Calculated properties

When Ba3Nb2O9 (space group Cm) is calculated with HSE06, the theoretical band gap is 5.70 eV.
We ran r2SCAN on Na2Ra3HgAs2S2 (space group P-3m1) and found that its average volume per atom is 33.6 Å³/atom.
We ran r2SCAN+rVV10 on Cs3C14 (space group P-3m1) and found that its theoretical density is 3.46 g/cc, its formation energy with respect to competing phases is 11 meV per atom, its E_coh is 6.56 eV/atom and its DOS(EF) is 0.27 per eV per atom.
We ran r2SCAN on YCuZn2O4 (space group P-3m1) and found that its theoretical density is 5.38 g/cc and its E_coh is 4.87 eV/atom.
When Al2ZnSiN4 (space group Cm) is calculated with r2SCAN, the theoretical density is 4.08 g/cc, the formation energy with respect to competing phases is 5 meV per atom and the E_coh is 5.36 eV/atom.
When BiWSbO6 (space group C2) is calculated with HSE06, the theoretical band gap is 3.08 eV.
In the lab, BaZnO2 (P3121) shows a volume of 16.84 Å³/atom (diffraction). We ran r2SCAN+U on BaZnO2 (space group P3121) and found that its average volume per atom is 16.8 Å³/atom.
We ran r2SCAN on NiCo (space group R-3m) and found that its average volume per atom is 10.6 Å³/atom.
We ran r2SCAN+rVV10 on Cd3Cs5F11 (space group P4/mmm) and found that its compression modulus is 51 GPa.
We ran r2SCAN on the (103) CaSrBaH4Cl2 surface (space group I4mm) and found that its γ_surf is 0.42 J m⁻².
When lithium hafnium chloride (Li2HfCl6) (space group R-3) is calculated with the RPA on parting layers (on PBEsol's orbitals, with r2SCAN+D4's spacing and relaxation), the exfoliation energy in the random phase approximation is 9.1 meV/Å^2.
When Ti3BN (space group P21/m) is calculated with r2SCAN, the formation energy per atom is -1.19 eV/atom.
We ran r2SCAN on the (010) surface of Ga5GeBiAs3 (space group Cm) and found that its WF is 4.81 eV.
When the (100) surface of GeNb2Te4 (space group P21/c) is calculated with r2SCAN+rVV10, the γ_surf is 0.17 J m⁻².
When the (111) VZrSi surface (space group P4/nmm) is calculated with PBEsol, the γ_surf is 2.43 J m⁻².
When PbWO4 (space group P213) is calculated with r2SCAN, the magnetization M is 0.00 Bohr magnetons per atom.
We ran r2SCAN+rVV10 on RbNbSeS (space group P63mc) and found that its compression modulus is 71 GPa.
We ran r2SCAN on AlV2O4 (space group P21/m) and found that its shear modulus G is 87 GPa and its Young's modulus of elasticity is 228 GPa.
We ran r2SCAN on Ti18O17N13 (space group Amm2) and found that its shear modulus G is 84 GPa and its Young's modulus of elasticity is 221 GPa.
We ran r2SCAN on the (010) Be2PN3 surface (space group Cc) and found that its γ_surf is 2.39 J m⁻².
When Pd4Sb (space group C2/m) is calculated with r2SCAN, the average volume per atom is 16.1 Å³/atom.
We ran r2SCAN on the (101) Al4ZnNb10 surface (space group P2/m) and found that its γ_surf is 2.24 J m⁻².
When GaAs0.25Sb0.75 (alloy, F-43m) is measured, the band gap is 0.68 eV (polycrystal, 300 K, optical). When Ga4Sb3As (space group Pmn21) is calculated with HSE06, the theoretical band gap is 0.85 eV.
We ran SCAN on YAlO3 (space group Pnma) and found that its theoretical band gap is 6.27 eV.